Computed values

Task: estimate the DFT (PBEsol) result for Pb4Se4SnTe (R3m, rhombohedral).
Answer: volume per atom 28.9 A^3/atom

Task: estimate the DFT (PBEsol) result for As3Be2GePSn (P1, triclinic).
Answer: volume per atom 20.2 A^3/atom

Task: estimate the DFT (PBEsol) result for Ga5NPAs3 (P1) (P1 order with 45% unlike pairs) (remark: doubtful: it relaxed to a cell whose proportions differ from the given one's by over 8%).
Answer: volume per atom 19.5 A^3/atom

Measurements on unstrained AgAlSe2 (I-42d) find a volume of 23.83 Å³/atom (diffraction).
Q: What does DFT (PBEsol) give for chalcopyrite AgAlSe2 (-0.5% strain applied along the [001] axis)?
A: The volume per atom is 24.1 A^3/atom.

Q: What does PET-OMat-S (machine-learned potential) give for ordered Cd0.4Hg0.6Te (I-4m2, tetragonal)?
A: The volume per atom is 36.8 A^3/atom.

Task: estimate the DFT (PBEsol) result for CoFePd2 (Pmmm, orthorhombic).
Answer: volume per atom 12.9 A^3/atom

Q: What does SevenNet-0 (machine-learned potential) give for AuCu2GeTe4 (P1, triclinic)?
A: The volume per atom is 28.2 A^3/atom.

Q: What does PET-OMat-S (machine-learned potential) give for PuAl3 (Pm-3m)?
A: The volume per atom is 19.3 A^3/atom.

Task: estimate the hybrid DFT (HSE06) result for HfO3Sr (Cmcm, orthorhombic).
Answer: volume per atom 20.9 A^3/atom

Q: What does SevenNet-l3i5 (machine-learned potential) give for Fe5Pt3 (P4/mmm, tetragonal)?
A: The volume per atom is 13.7 A^3/atom.

Q: What does EAM (force field) give for CoFe8Pd3 (P2/m, monoclinic)?
A: The volume per atom is 12.6 A^3/atom.

Task: estimate the DFT (PBEsol) result for As4BeCdSi2 (I-4, tetragonal).
Answer: volume per atom 21.2 A^3/atom

Task: estimate the hybrid DFT (HSE06) result for Ni2SeTeY7 (Imm2, orthorhombic) (+0.5% strain applied along the [001] axis).
Answer: volume per atom 25.7 A^3/atom

Task: estimate the DFT (r2SCAN) result for Mo2O8PbSr (I-4, tetragonal).
Answer: volume per atom 14.8 A^3/atom

Measurements on C2N4O4S3 (C2/c) find a volume of 15.61 Å³/atom (293 K, diffraction).
Q: What does HSE06+D3 give for C2N4O4S3 (C2/c, monoclinic)?
A: The volume per atom is 15.7 A^3/atom.

Task: estimate the DFT (LDA) result for cubic NbO6Pb2Sc (Fm-3m, cubic).
Answer: volume per atom 12.8 A^3/atom